According to GW (G0W0 from r²SCAN), CaY<sub>2</sub>GeO<sub>6</sub> (R-3) has a theoretical min. direct gap of 6.566 eV.
According to DFT-LDA, In<sub>2</sub>B<sub>3</sub>N<sub>5</sub> (I-4m2) (external pressure of 2 GPa) has a theoretical min. direct gap of 0.673 eV.
As measured, SiC (cubic, F-43m) at ambient pressure has a smallest direct gap of 6.0 eV (300 K). At the HSE level, 10H-SiC (P3m1) (at 12 GPa) shows a theoretical min. direct gap of 4.171 eV.
As measured, InS (orthorhombic, Pnnm) has a smallest direct gap of 2.58 eV (single crystal, 10 K, optical absorption). According to r²SCANh, InS (R-3m) has a theoretical min. direct gap of 1.820 eV.